Simulation summary

| Compound | Symmetry | Method | Formation energy from the elements [eV/atom] | experiment |
|---|---|---|---|---|
| CuSc2Si3 | P6/mmm | DFT (r2SCAN) | -0.63 | - |
| BiInTe2 | R-3m | r²SCAN+rVV10 | -0.29 | - |
| CrGaO6W | P321 | r²SCAN+U | -2.19 | - |
| LaNi2Sb2 | P4/nmm | r²SCAN+rVV10 | -0.76 | - |
| Ga2Hf3 | Cmmm | DFT (r2SCAN) | -0.36 | - |
| HgLi3 | I4/mmm | DFT (r2SCAN) | -0.27 | - |
| CaCoO3 | P21/c | r²SCAN+U | -1.89 | - |
| SnVO(PO4) | P-1 | DFT (r2SCAN) | -2.27 | - |
| AlClO | Pmmn | DFT-PBE | -2.35 | formation enthalpy -794.8 kJ/mol (powder, 298 K, solution calorimetry) |
| As2O7Zr | R-3 | DFT-PBE | -1.85 | - |
| OV | P63/mmc | DFT (r2SCAN) | -1.93 | OV (face-centred cubic, Fm-3m): formation enthalpy -431.8 kJ/mol (298 K) |
| Li3PS4 | Pmc21 | DFT (r2SCAN) | -1.07 | - |
| As2CrMg | P-3m1 | DFT (r2SCAN) | -0.48 | - |
| Na2CaBr4 | Fd-3m | DFT-PBE | -1.73 | - |
| AuBeCsS2 | Fmmm | HSEsol | -0.95 | - |
| Bi2SiTi5 | I4/mcm | DFT (r2SCAN) | -0.43 | - |
| Hg3InRb2 | R-3m | DFT (r2SCAN) | -0.22 | - |
| F7GaTe | P1 | r²SCAN+rVV10 | -2.46 | - |
| Ca2Mn5O8 | I4/mmm | r²SCAN+U | -2.30 | - |
| TiTa3Tc | I4mm | r²SCAN+rVV10 | -0.19 | - |
| Co2HfNb | Fm-3m | DFT (r2SCAN) | -0.24 | - |
| Mg4Se3Te | P63mc | r²SCANh | -1.40 | - |
| Br3Cl6P | P1 | r²SCAN+D4 | -0.48 | - |
| Rb2WS4 | P21/m | DFT (r2SCAN) | -1.17 | - |
| Pb2Rb2S3 | C2/c | r²SCAN+rVV10 | -0.96 | - |
| LaPtGe | Amm2 | DFT (r2SCAN) | -1.19 | - |
| Cs2AgSbCl6 double perovskite | Fm-3m | r²SCAN+rVV10 | -1.59 | - |
| AcCl3 | P63/m | DFT (r2SCAN) | -2.89 | - |
| Li2Mn3O5 | C2/m | DFT (r2SCAN) | -2.11 | - |
| ISSb | Pnma | DFT (r2SCAN) | -0.37 | ISSb (phase not stated): formation enthalpy -25.4 kcal/mol (vapour pressure measurement) |
| Al2Li5Si4Y3 | Immm | DFT-PBE | -0.42 | - |
| K3O6Os | P21 | DFT (r2SCAN) | -1.40 | - |